| Compound | Space group | Case | Theory | Remark | Result | experiment |
|---|---|---|---|---|---|---|
| ilmenite-type CoTiO3 | - | - | PBEsol | - | lattice constant a 4.980 Å; lattice constant c 13.822 Å | a = 5.066, c = 13.918 Å (ilmenite type, 298 K, X-ray diffraction) |
| triclinic K2Au2SnS4 | P-1, no. 2 | structure from r2SCAN with the rVV10 vdW correction | G0W0 from HSE06 | - | calculated least direct gap 3.72 eV | - |
| CsCl-type CsI | Pm-3m | - | optB86b-vdW | - | longitudinal speed of sound 2.35 km/s; transverse speed of sound 1.38 km/s; Debye temperature 127 K | longitudinal speed of sound 2.212 km/s (CsCl structure, polycrystal, derived from elastic constants and density, VRH average), transverse speed of sound 1.276 km/s (CsCl type, 286 K, Hill average from single-crystal constants, ultrasonic pulse), Debye temperature 124 K (single crystal, calorimetric, specific heat at 1.7-20 K) |
| Tl2Te3 | Cc | - | B3LYP | it relaxed far from the starting structure | volume 45.0 Å³/atom | volume 32.91 Å³/atom (diffraction) |
| orthorhombic Ba2YCu3O7 | Pmmm, no. 47 | - | vdW-DF3-opt2 | without LO-TO splitting | top optical phonon 576 cm-1 | - |
| tetragonal Sm2Ti2O5S2 | I4/mmm, no. 139 | at the r²SCAN equilibrium geometry | an optimally tuned hybrid | 4f levels left out | calculated band gap 2.49 eV | band gap 2.0 eV |
| KBiSe2 | R-3m | - | HSE06 | - | calculated least direct gap 2.13 eV | KBiSe2 (alloy, Fm-3m): band gap 0.84 eV (diffuse reflectance) |
| Li2SiO3 | Cmc21 | - | vdW-DF-cx | - | lattice constant a 9.439 Å; lattice constant b 5.412 Å; lattice constant c 4.681 Å | a = 9.36, b = 5.395, c = 4.675 Å (diffraction, on the paper's own axes) |